DFT results

We ran PBEsol on an atomically thin sheet of WSeTe (+2.4% biaxial strain in its plane) (remark: without LO-TO splitting) and found that its top optical phonon is 277 cm-1.
We ran PET-MAD-S 1.6 (machine-learned potential) on ThTiB4 (space group Cmmm) (on the lattice of ThVB4) (remark: without LO-TO splitting) and found that its top optical phonon is 893 cm-1.
When tetragonal GaNbO4 (space group P-4m2, no. 115) is calculated with PBEsol (remark: without LO-TO splitting), the top optical phonon is 699 cm-1.
We ran PET-OMAD-S (machine-learned potential) on orthorhombic TiNbSi4 (space group Amm2, no. 38) (remark: without LO-TO splitting) and found that its top optical phonon is 452 cm-1.
We ran PET-OMat-S+D3(BJ) (machine-learned potential) on trigonal In3GaTeSe3 (space group P3m1, no. 156) (at 0.5 GPa) (remark: without LO-TO splitting) and found that its top optical phonon is 249 cm-1.
We ran vdW-DF-cx on rhombohedral Ca2O (space group R-3m, no. 166) (on the lattice of Ca2N) (remark: without LO-TO splitting) and found that its top optical phonon is 246 cm-1.
We ran PET-OMat-S+D3(BJ) (machine-learned potential) on Al2O3 (space group C2/m) (on the lattice of Ga2O3) (remark: without LO-TO splitting) and found that its top optical phonon is 711 cm-1. In experiments on unstrained Al2O3 (corundum, R-3c), the highest zone-centre phonon is 751 cm⁻¹ (ceramic, Raman backscattering).
We ran MACE-MPA-0+D3(BJ) (machine-learned potential) on rhombohedral PbSiPAs (space group R3m, no. 160) (remark: without LO-TO splitting) and found that its top optical phonon is 490 cm-1.